In3N7Sc4 in I4/mmm, I4/mmm configuration, 38% heteroatomic pairs
functional: DFT-PBEsol
formation energy: -1.10 eV per atom

ordered Mg0.5Hg0.5Se in R3m
functional: RPA@r2SCAN
formation energy: -0.85 eV per atom

CClN in Pmmn, external pressure of 3 GPa
functional: r2SCAN+D3(BJ)
remark: without LO-TO splitting
maximum zone-center phonon frequency (no LO-TO splitting): 2278 cm^-1
experiment: CClN (Pmmn) at ambient pressure: highest zone-centre phonon = 2210 cm⁻¹ (polycrystal, 78 K, Raman)

H6MgTi in R-3
functional: vdW-DF3-opt1
formation energy: 0.10 eV per atom

CoIr2Zr in P4/mmm, -1.2% (100) biaxial strain
functional: DFT (r2SCAN)
volume: 14.4 Å³ per atom

CrZn in P4/nmm, spins up-down-up-down
functional: DFT (r2SCAN)
maximum local spin moment: 0.000 μB
total energy with respect to the solution started from parallel spins: 0.000 meV per Cr atom

Ge2NiPd in P4mm
functional: DFT (r2SCAN)
N(E) within ~0.2 eV of E_F: 0.281 states/eV per atom
⟨v_F⟩: 6.687 10⁵ m/s

Hg3SnTe5Zn in R3m
functional: hybrid DFT (HSE06)
computed band-gap energy: 0.00 eV

Cs3GaO6Tl2 in C2/m, +1.5% (010) biaxial strain, out-of-plane dimension fixed
functional: hybrid DFT (HSE06)
computed band-gap energy: 2.27 eV

C14H30Cl2N4O8 in P1, external pressure of 2 GPa
functional: HSE06+D3(BJ)
computed direct gap E_g,dir: 6.280 eV

ordered TiIn0.8Al0.2 in P4/mmm
functional: MACE-MPA-0 (machine-learned potential)
volume: 18.5 Å³ per atom

F4Xe in I4/m
functional: HSE06+D3
unit-cell edge length a: 5.590 Å
crystallographic density D_x: 4.033 g/cc
mean NN distance: 1.949 Å
min. F–1NN distance: 1.949 Å
longest F bond length in the first coordination shell: 1.949 Å
experiment: F4Xe (monoclinic, P21/c): density = 4.1 g/cm³ (X-ray diffraction)

Cr4MoTa5 in P4/mmm
functional: PET-OMat-S (machine-learned potential)
volume: 15.3 Å³ per atom

Na4O5U in I4/m, +2.25% axial strain in the [001] direction
functional: DFT-PBEsol
remark: without LO-TO splitting
maximum zone-center phonon frequency (no LO-TO splitting): 672 cm^-1

ordered Sr0.5Ca0.5F2 in P4/mmm, -2% (001) biaxial strain
functional: hybrid DFT (HSE06)
CBM effective mass: 0.57 mₑ

Nb2WCo4Ag in Pmmm, +3% uniaxial strain along [100]
functional: DFT-PBEsol
N(E) within ~0.2 eV of E_F: 0.908 states/eV per atom
strain energy per atom: 6.111 meV/atom
tension-positive uniaxial stress: 5.316 GPa

As2Br2SeTe in Pm, Pm configuration, 62% heteroatomic pairs
functional: AFQMC
cohesive energy (E_coh): 2.391 eV per atom

Co2Fe4Pt in I4mm
functional: DFT (r2SCAN)
volume: 12.1 Å³ per atom

Cl6KMnNa in P312
functional: DFT (LDA)
maximum local spin moment: 2.760 μB

Ru3V in Pm-3m
functional: DFT-PBEsol
volume: 13.3 Å³ per atom

CrTe6V2 in C2/m
functional: PBEsol+DMFT
maximum PM-phase persistent d-shell moment: 3.110 μB
maximum short-time (τ = 0) d-shell moment: 3.383 μB

AsB2P in P3m1, +2.4% (0001) biaxial strain, out-of-plane dimension fixed
functional: DFT-PBEsol
strain energy per atom: 18.21 meV/atom
avg. in-plane stress (+ = tension): 9.253 GPa

Fe3MnNi12 in P4/mmm
functional: r2SCAN+rVV10
N(E) within ~0.4 eV of E_F: 0.541 states/eV per atom
spin polarization near the Fermi level: -46.09 %
maximum local spin moment: 3.635 μB

Ca3Mn2N4 in C2/m, collinear AFM, moments changing sign from one (010) plane to the next
functional: WC
N(E) within ~0.4 eV of E_F: 0.489 states/eV per atom
maximum local spin moment: 0.993 μB